MACE-MPA-0 (machine-learned potential) predicts that cubic InB$_{3}$P$_{4}$ (P$\bar{4}$3m) (remark: without LO-TO splitting) has a highest-frequency Γ mode without LO–TO splitting of 473 cm^-1.
PET-OMat-S (machine-learned potential) gives La2NiAlO6 (R-3) a cell volume per atom of 11.6 Å3/atom.
LDA gives B2 KI (+2.4% biaxial strain in the (110) plane) a m$_{h}$* (harmonic average over directions) of 0.784 mₑ, an E$_{strain}$ of 3.695 meV per atom and a mean in-plane stress σ$_{∥}$ (positive = tensile) of 0.652 GPa.
r2SCAN gives trigonal InFeNAs (P3m1) (remark: doubtful; without LO-TO splitting) a highest-frequency Γ mode without LO–TO splitting of 617 cm^-1.
PBEsol predicts that trigonal LiCuB$_{2}$C$_{2}$ (P$\bar{3}$m1) has a unit-cell parameter a of 2.747 Å, a D$_{calc}$ of 4.122 g cm⁻³ and a mean nearest-neighbor separation of 1.848 Å.
GFN1-xTB (tight binding) gives hexagonal Ti$_{3}$SeS$_{2}$ (P$\bar{6}$m2) (+0.5% uniaxial strain along [0001]) a theoretical energy gap of 0.00 eV.
HSEsol predicts that a 2D sheet of SnSSe (on the lattice of WSSe) (remark: doubtful: this k-mesh is coarse for a metal) has an E$_{vac}$ − E$_{F}$ of 5.73 eV.
LDA gives TiSiC2 (P3m1) (+3% biaxial strain in the (0001) plane, other dimensions held) a conduction-band effective mass of 0.87 mₑ.
revTPSS gives rhombohedral Al$_{2}$Cu$_{3}$ (R$\bar{3}$m) a density of states within about 0.2 eV of the Fermi energy of 0.292 states/eV per atom.
PBEsol predicts that rhombohedral Cd$_{2}$TiSnO$_{6}$ (R3) (+1% biaxial strain in the (0001) plane) has a unit-cell parameter a of 5.434 Å, a cell parameter along the c axis of 14.73 Å, a D$_{calc}$ of 6.447 g cm⁻³, a mean nearest-neighbor separation of 2.033 Å, a distance from titanium to the closest atom in its first coordination shell of 1.916 Å and a maximum first-shell bond length around titanium of 2.078 Å.
PBEsol predicts that tetragonal SrTiO$_{3}$ (P4mm) (+0.8% biaxial strain in the (001) plane) has a theoretical energy gap of 1.83 eV. As measured, SrTiO3 (perovskite) has a band gap of 3.2 eV (n-type anode, band-gap light photon energy).
MACE-MPA-0+D3(BJ) (machine-learned potential) gives monoclinic NiP$_{2}$ (C2/c) (+1.6% biaxial strain in the (100) plane) a cell volume per atom of 14.5 Å3/atom. Experiment gives unstrained NiP2 (C2/c) a volume of 14.59 Å³/atom (diffraction).
r2SCAN gives KBaI3 (P4/mbm) a cell volume per atom of 55.0 Å3/atom.
MACE-MPA-0 (machine-learned potential) gives trigonal Cu$_{2}$GaScO$_{4}$ (P$\bar{3}$m1) a G$_{Hill}$ of 45.51 GPa, an isotropic Young's modulus in the Voigt–Reuss–Hill (VRH) scheme of 122.3 GPa, an elastic modulus C$_{11}$ of 184.9 GPa, an elastic modulus C$_{12}$ of 76.51 GPa, an elastic modulus C$_{13}$ of 89.39 GPa and an elastic modulus C$_{33}$ of 347.1 GPa.
r2SCAN gives PdPb2 (I4/mcm) (-1.5% uniaxial strain along [001]) a cell volume per atom of 23.6 Å3/atom. When unstrained PdPb2 (I4/mcm) is measured, the volume is 22.95 Å³/atom (diffraction).
PBEsol gives orthorhombic GeAs$_{2}$S$_{2}$Te$_{2}$ (Imm2) (at 2 GPa) a cell volume per atom of 22.9 Å3/atom.
PBE+U gives triclinic SrV$_{4}$Au$_{3}$O$_{12}$ (P$\bar{1}$) a net spin moment of 0.05 Bohr magnetons per atom.
PBEsol+D3 predicts that monoclinic Zn$_{4}$S$_{3}$O (Cm) (+1.2% biaxial strain in the (010) plane) has a conduction-band effective mass of 0.17 mₑ.
PBE predicts that CdInAlO4 (R3m) (+2% uniaxial strain along [0001], other dimensions held) has an E$_{strain}$ of 3.815 meV per atom and a stress along the uniaxial loading direction (positive for tension) of 5.068 GPa.
GFN1-xTB (tight binding) gives a 2D sheet of MoSe$_{2}$ (+1.5% biaxial strain in its plane) a m$_{h}$* (harmonic average over directions) of 1.742 mₑ, an E$_{strain}$ of 4.243 meV per atom and a mean in-plane 2D stress (positive = tensile) of 1.351 N/m.
rVV10 gives trigonal TiSTe (P3m1) (remark: without LO-TO splitting) a highest-frequency Γ mode without LO–TO splitting of 330 cm^-1.
LDA gives monoclinic ZrGeSi$_{2}$O$_{8}$ (C2) (remark: doubtful: it includes the strain energy of another functional's geometry) a heat of formation of -2.80 eV per atom.
MACE-MPA-0 (machine-learned potential) predicts that O3-NaScO2 (R-3m) has a lowest q = 0 optical phonon frequency ν$_{opt}$ (minus sign if imaginary) of 154.7 cm^-1.
PBE predicts that orthorhombic InGaPAs (I2$_{1}$2$_{1}$2$_{1}$) (-1% uniaxial strain along [010]) has a theoretical energy gap of 0.22 eV.